First-principles data

1. LiRbS2Zn [C2/c]: DFT-HSE06 calculated E_g^dir 3.848 eV
2. ordered Hg0.25Cd0.75S [R3m], on the lattice of HgZn3S4: DFT-HSE06 calculated E_g^dir 1.861 eV
3. ordered Mg0.5Zn0.5Se0.25Te0.75 [Cm]: DFT-PBEsol calculated E_g^dir 1.250 eV
4. CdIn2O6Zn2 [R3m]: DSH calculated E_g^dir 2.986 eV
5. BrGaI2 [C2/m], at 3 GPa: HSE06+D3 calculated E_g^dir 3.321 eV
6. ordered AgGaS0.5Te1.5 [C2], at 1.5 GPa: DFT-HSE06 calculated E_g^dir 1.470 eV
7. B1 aluminium nitride, +1% biaxial strain in the (001) plane: DFT-PBEsol calculated E_g^dir 5.366 eV; vs expt.: AlN (F-43m): smallest direct gap 5.93 eV (film, spectroscopic ellipsometry)
8. RbAgTl2BrCl3 [Pm]: DFT-HSE06 calculated E_g^dir 3.642 eV
9. Ga2Se3 [I41md], -1.2% biaxial strain in the (001) plane: r2SCAN+D3(BJ)-ATM calculated E_g^dir 2.302 eV; vs expt.: unstrained Ga2Se3 (α, sphalerite, F-43m): smallest direct gap 2.1 eV
10. SeO2 [Pmc21], +3% uniaxial strain along [010], other dimensions held: HSE06+D3 calculated E_g^dir 5.573 eV
11. Cd4S6SeZn3 [R3m], at 3 GPa: DFT-HSE06 calculated E_g^dir 1.818 eV
12. Ba2O5Y2 [C2/m], -4.5% uniaxial strain along [100], other dimensions held: ωB97X calculated E_g^dir 9.278 eV
13. ZrMo2O8 (zirconium(IV) molybdate) [Pmn21], +1.6% biaxial strain in the (001) plane, other dimensions held: DFT-HSE06 calculated E_g^dir 4.857 eV
14. CdH5Rb3 [I4/mcm], +2.4% biaxial strain in the (001) plane: DFT (LDA) calculated E_g^dir 2.900 eV
15. ordered Mg0.5Zn0.5Te [Pmc21], +2.4% biaxial strain in the (100) plane: DFT-HSE06 calculated E_g^dir 2.292 eV
16. ordered Mg0.5Zn0.5S [R3m], -1.5% biaxial strain in the (0001) plane: DFT-HSE06 calculated E_g^dir 3.721 eV
17. NaCl-type magnesium selenide, +4.5% biaxial strain in the (110) plane, other dimensions held: DFT (LDA) calculated E_g^dir 1.842 eV; vs expt.: unstrained MgSe (zinc blende, F-43m): band gap 4.05 eV (300 K)
18. Po2Rb3Se2Ta [Fmm2]: DFT-HSE06 calculated E_g^dir 2.123 eV
19. Al3AsSb2 [P3m1]: r2SCAN0 calculated E_g^dir 1.893 eV
20. BN (boron nitride) [P-6m2], at 1.5 GPa: DFT-HSE06 calculated E_g^dir 5.777 eV; vs expt.: BN (hexagonal (layered), P63/mmc): smallest direct gap 6.42 eV (film, 300 K, photocurrent excitation spectroscopy)
21. ZnSnF6 (zinc hexafluorostannate) [R-3]: DFT-HSE06 calculated E_g^dir 6.345 eV
22. MoSnO4 [P213], +3% biaxial strain in the (001) plane: DFT-PBEsol calculated E_g^dir 2.992 eV
23. Ga2AlN3 [Imm2], +2% biaxial strain in the (001) plane: M06 calculated E_g^dir 4.237 eV; vs expt.: Ga2AlN3 (alloy, P63mc): band gap 4.09 eV (film, photoluminescence peak)
24. SSeSi [Ima2], +1% biaxial strain in the (010) plane: r2SCAN+rVV10 (remark: doubtful: it relaxed to a cell whose proportions differ from the given one's by over 8%) calculated E_g^dir 2.777 eV